Simulation summary

When NbTaZrN₃ (C2/c) is calculated with DFT (LDA), the formation enthalpy is -1.87 eV atom⁻¹. We ran r2SCAN+rVV10 on TiNbGe₂ (Cmmm) (remark: doubtful: it includes the strain energy of another functional's geometry) and found that its formation enthalpy is -0.39 eV atom⁻¹. We ran PET-MAD-S 1.6 (machine-learned potential) on LiSr2InSb2 (Pmn21) and found that its formation enthalpy is -0.89 eV atom⁻¹. When ZrZnLa₂O₆ (Fm3̄m) is calculated with MACE-MPA-0 (machine-learned potential), the formation enthalpy is -2.94 eV atom⁻¹. When ScLuTa2O8 (P2) is calculated with DFT-PBEsol, the formation enthalpy is -3.29 eV atom⁻¹. When ZrHfSr₂O₆ (I4/m) is calculated with PW91, the formation enthalpy is -3.48 eV atom⁻¹. When NiFeO₂ (P4/mmm) is calculated with DFT-r2SCAN (remark: doubtful: it includes the strain energy of another functional's geometry), the formation enthalpy is -1.15 eV atom⁻¹. We ran PET-OMat-S (machine-learned potential) on ordered EuS₀.₅Te₀.₅ (R3̄m) and found that its formation enthalpy is -1.91 eV atom⁻¹. We ran MACE-MPA-0 (machine-learned potential) on ordered Mg₀.₄Zn₀.₆Se (R3m) and found that its formation enthalpy is -0.93 eV atom⁻¹. When Mo₃ReS₈ (P6̄m2) is calculated with PBE+D3(BJ), the formation enthalpy is -0.86 eV atom⁻¹. Measurements on FePt3 (Pm-3m) find a formation enthalpy of -82.78 kJ/mol, or -0.2145 eV/atom (high-temperature direct synthesis calorimetry). When FePt3 (P4/mmm) is calculated with MACE-MPA-0 (machine-learned potential), the formation enthalpy is -0.21 eV atom⁻¹. We ran PET-OMAD-S (machine-learned potential) on NbP (P6̄m2) and found that its formation enthalpy is -1.09 eV atom⁻¹.